Computed values

Compound; Symmetry; Case; observed; Method; Remark; Result
In5N3P2; R3m, rhombohedral; -; -; rev-vdW-DF2; -; D(E) averaged from about 0.2 eV below to about 0.2 eV above E_F 0.072 states/eV per atom
Au2Cu3; R-3m, rhombohedral; -; -; DFT (LDA); -; D(E) averaged from about 0.2 eV below to about 0.2 eV above E_F 0.286 states/eV per atom
Zn3Cu; I4/mmm; on the lattice of Au3Cu; -; DFT-r2SCAN; -; "D(E) averaged from about 0.2 eV below to about 0.2 eV above E_F 0.330 states/eV per atom; Fermi velocity averaged over the Fermi surface 10.85 10⁵ m/s"
Cu2Ga2O5; R3m; -; -; DFT-r2SCAN; -; "D(E) averaged from about 0.2 eV below to about 0.2 eV above E_F 0.277 states/eV per atom; spin polarisation near the Fermi level -99.96 %; maximum site-projected spin moment 0.661 Bohr magnetons"
HfPdAgAl; F-43m, cubic; -; -; DFT (LDA); -; "D(E) averaged from about 0.2 eV below to about 0.2 eV above E_F 0.404 states/eV per atom; Fermi velocity averaged over the Fermi surface 5.268 10⁵ m/s"
TaPt8; I4/mmm, tetragonal; +1.6% uniaxial deformation along [100], cell otherwise fixed; -; DFT-r2SCAN; -; "D(E) averaged from about 0.2 eV below to about 0.2 eV above E_F 0.840 states/eV per atom; ΔE vs. the undeformed cell 4.443 meV/atom; stress along the uniaxial loading direction (positive for tension) 5.580 GPa"
Al2C; P-3m1, trigonal; lattice parameters set to Al2B values; -; HISS; -; D(E) averaged from about 0.2 eV below to about 0.2 eV above E_F 0.292 states/eV per atom
NiAs-type IrSn; P63/mmc, hexagonal; -; -; SCAN; -; "D(E) averaged from about 0.2 eV below to about 0.2 eV above E_F 0.403 states/eV per atom; Fermi velocity averaged over the Fermi surface 7.698 10⁵ m/s"
Mn3Pt; Pm-3m; +3% biaxial strain in the (110) plane; Mn3Pt (Pm-3m): ordered moment = 3 μB (for Mn, give or take 0.3, at 77 K, by neutron diffraction, on a powder); DFT-PBEsol; doubtful; "D(E) averaged from about 0.2 eV below to about 0.2 eV above E_F 0.657 states/eV per atom; Fermi velocity averaged over the Fermi surface 3.623 10⁵ m/s; spin polarisation near the Fermi level -15.40 %; maximum site-projected spin moment 2.785 Bohr magnetons; ΔE vs. the undeformed cell -129.2 meV/atom; mean biaxial stress (tension positive) 5.813 GPa"
Ti2VMoN2; Imm2, orthorhombic; uniaxial strain ∥ [001]: -1%; -; DFT-r2SCAN; -; "D(E) averaged from about 0.2 eV below to about 0.2 eV above E_F 0.650 states/eV per atom; ΔE vs. the undeformed cell 0.719 meV/atom; stress along the uniaxial loading direction (positive for tension) -1.967 GPa"
LaAl4; I4/mmm, tetragonal; lattice parameters set to SrAl4 values; -; TPSS; -; D(E) averaged from about 0.2 eV below to about 0.2 eV above E_F 0.532 states/eV per atom
CoSn2; I4/mcm, tetragonal; uniaxial strain ∥ [100]: +1.2%; -; DFT-r2SCAN; -; "D(E) averaged from about 0.2 eV below to about 0.2 eV above E_F 0.443 states/eV per atom; ΔE vs. the undeformed cell 1.577 meV/atom; stress along the uniaxial loading direction (positive for tension) 2.358 GPa"
ZrTiZn4; F-43m, cubic; +1.5% isotropic strain within the (001) plane; -; DFT-r2SCAN; -; "D(E) averaged from about 0.2 eV below to about 0.2 eV above E_F 0.385 states/eV per atom; spin polarisation near the Fermi level 11.21 %; maximum site-projected spin moment 1.516 Bohr magnetons; ΔE vs. the undeformed cell 4.868 meV/atom; mean biaxial stress (tension positive) 3.231 GPa"
Ca2AgAl7; P-4m2; on the lattice of La2AgAl7; -; DFT-r2SCAN; -; D(E) averaged from about 0.2 eV below to about 0.2 eV above E_F 0.251 states/eV per atom
ScCu2Sn3; P6/mmm, hexagonal; lattice parameters set to ScCu2Al3 values; -; DFT-HSE06; -; D(E) averaged from about 0.2 eV below to about 0.2 eV above E_F 0.342 states/eV per atom
Heusler HfPd2In; -; -; -; DFT-HSE06; -; "D(E) averaged from about 0.2 eV below to about 0.2 eV above E_F 0.458 states/eV per atom; Fermi velocity averaged over the Fermi surface 5.721 10⁵ m/s; Hill-averaged shear modulus G_H 44.24 GPa; Young's modulus (Voigt–Reuss–Hill average) 121.2 GPa; single-crystal elastic constant C11 183.2 GPa; single-crystal elastic constant C12 140.9 GPa"